Calculated properties

compound  space group  system  functional  remark  result  measured
Hf₂NbRh₆Zn₃  No. 71  -0.75% strain applied along the [010] axis  MACE-MPA-0 (machine-learned potential)  -  E_strain 0.092 meV per atom; axial stress under uniaxial loading (tensile positive) -0.265 GPa  -
In₂AlNP₂  No. 156  -  PET-MAD-S 1.6 (machine-learned potential)  -  mean atomic volume 20.2 Å³/atom  -
Rb₂SrO₂  No. 164  -  WC  -  calculated electronic band gap 0.29 eV  -
LaSc5O9  Cm  -2.4% uniaxial strain along [010]  r²SCAN  without LO-TO splitting  highest Γ-point phonon frequency 686 cm^-1  -
Cr₃Al  No. 225  lattice fixed to that of Co₃Al  PBEsol  without LO-TO splitting  highest Γ-point phonon frequency 442 cm^-1  -
Mg₂SrO₃  No. 164  -  LDA  -  calculated smallest valence-to-conduction band gap at the same k-point 3.593 eV  -
CuAu-I-type MnPd  -  +1% equibiaxial strain in (001)  r²SCAN  -  DOS near E_F (about ±0.4 eV) 0.320 states/eV per atom; highest Γ-point phonon frequency of the simulation cell 211.4 cm^-1; maximum spin magnetic moment on a single atom 4.260 Bohr magnetons; E_strain 0.984 meV per atom; average of the two in-plane principal stresses (tension taken as positive) 0.948 GPa  unstrained MnPd (CuAuI type, P4/mmm): ordered moment 4.4 μB (for Mn, 298 K, neutron diffraction)
Hf₃TiIn  No. 44  -  PBEsol  -  compression modulus 112 GPa  -
CuAlSeTe  I212121  -  PET-OMat-S (machine-learned potential)  -  E_form -0.46 eV/atom  -
MgPt3O6  Cmmm  -  PET-OMAD-S (machine-learned potential)  -  compression modulus 206 GPa  -
InSiTe₃  No. 162  -2.4% strain applied along the [11̄00] axis  HSE06+D3  -  mean atomic volume 31.0 Å³/atom  -
RbGaBr₆  No. 1  -  PBEsol  -  compression modulus 5 GPa  -
geikielite (MgTiO3)  R-3  +3% biaxial strain in the (11-20) plane, other dimensions held  BEEF-vdW  -  E_strain 18.83 meV per atom; average of the two in-plane principal stresses (tension taken as positive) 9.208 GPa  -
BaRhAg₂  No. 160  -  PET-MAD-S 1.6 (machine-learned potential)  without LO-TO splitting  highest Γ-point phonon frequency 186 cm^-1  -
Ca2VO3  Immm  -  BLYP  -  magnetization M 0.00 μ_B/atom  -
Ga4AlP2N2Sb  Imm2  -  r²SCAN  -  mean N–neighbor distance (4 nearest neighbors) 2.019 Å  -
AgHg₂InTe₄  No. 121  -  PET-OMAD-S (machine-learned potential)  -  compression modulus 41 GPa  -
TiGeO₄  No. 12  -  LDA  -  calculated electronic band gap 2.63 eV  -
K₂InF₅  No. 123  -  r²SCAN  -  ρ 3.080 g/cm3; average nearest-neighbor distance 2.287 Å; unit-cell edge length a 6.122 Å; lattice parameter c 4.143 Å; average In-site bond length (6 nearest neighbors) 2.054 Å  -
LiIrSe₂  No. 164  lattice fixed to that of LiIrS₂  LDA  doubtful  mean electronic dielectric constant ε_∞ 20.98; long-wavelength refractive index n_∞ averaged over polarisation directions 4.580  -
SrMgTi₂SnO₈  No. 8  -  rigid-ion Morse (force field)  -  compression modulus 65 GPa  -
HfPd₂Zn  No. 194  -  r²SCAN  -  phonon-induced electrical resistivity parallel to the basal plane at 300 K 17.11 μΩ-cm; e-ph resistivity at 300 K (I ∥ c) 19.59 μΩ-cm; λ_ep 0.355; electron mean free path λ (300 K) 7.642 nm  -
SnHgS₂  No. 166  -  LDA  doubtful: it relaxed to a cell whose proportions differ from the given one's by over 8%  elastic stiffness coefficient c44 7.47 GPa; ν (Hill average) 0.316  -
Hf₃TiCN₃  No. 71  -  PBEsol  -  room-temperature resistivity 15.6 μΩ-cm  -
TaNi₂Al  No. 123  -  AM05  doubtful  average Fermi velocity 4.366 10⁵ m/s  -
Ca₂Cu₄Te₃Se  No. 8  under 1.5 GPa  r²SCAN  without LO-TO splitting  highest Γ-point phonon frequency 211 cm^-1  -
gamma′-TiCo₃  -  +1.5% equibiaxial strain in (001)  r²SCAN  doubtful; without LO-TO splitting  highest Γ-point phonon frequency 302 cm^-1  -
Cd₅Se₃Te₂  No. 44  +1.6% equibiaxial strain in (010)  r2SCAN+D3(BJ)  -  calculated electronic band gap 0.88 eV  CdSe0.6Te0.4 (hexagonal, P63mc): band gap 1.55 eV (film, optical absorption)
CsKZnSiTe₄  No. 23  -  r²SCAN  -  calculated electronic band gap 1.38 eV  -
CoAgGaSe₂S  No. 1  -  r²SCAN  not the ground state  magnetization M 0.50 μ_B/atom  -
W2N  R-3m  at 8 GPa  WC  -  mean atomic volume 11.8 Å³/atom  -
GeSb₂Se₄  No. 166  under 1.5 GPa  LDA  -  lowest zone-centre optic mode frequency (negative when imaginary) 47.71 cm^-1  -